First-principles data

formula, space group, theory, V/N [Å^3/atom], experimental value
LuMg3, P-4m2, r2SCAN, 24.4, -
MoN, Pnma, r2SCAN, 10.1, MoN (P63mc): volume 10.01 Å³/atom (diffraction)
ordered Ta0.75Nb0.25C, Pm-3m, r2SCAN, 11.1, -
W2FeBe3, P63/mmc, PBE, 10.9, -
CaCu2F8, I422, r2SCAN, 13.2, -
Li3Cr3VO8, C2/m, r2SCAN+U, 9.4, -
YOs2Si2, I4/mmm, r2SCAN+rVV10, 16.6, -
Na3MnAsCl2, P4/nmm, PBE, 22.2, -
RbPF6, R-3, r2SCAN0, 14.0, -
BiHfTaO6, Pc, r2SCAN, 13.0, -
K2YAuTe3, P63/mmc, PBE, 35.2, -
LiCoO2, Fd-3m, r2SCAN+U, 7.9, "LiCoO2 (R-3m): volume 8.04 Å³/atom (298 K, diffraction)"
NaBeAs, P213, r2SCAN, 19.1, NaBeAs (P63/mmc): volume 18.85 Å³/atom (diffraction)
MnF2·H2O, Amm2, r2SCAN+U, 10.2, -
(CH4N2)(C2N2S4), P1, r2SCAN+D3, 15.3, -
Rb2CrF5, Cmcm, r2SCAN, 18.6, Rb2CrF5 (Pnma): volume 16.11 Å³/atom (diffraction)